RPBE run on cobalt in Fm-3m, No. 225 finished: volume per atom = 11.2 Å³ per atom; vs lab value: volume = 11.13 Å³/atom (diffraction)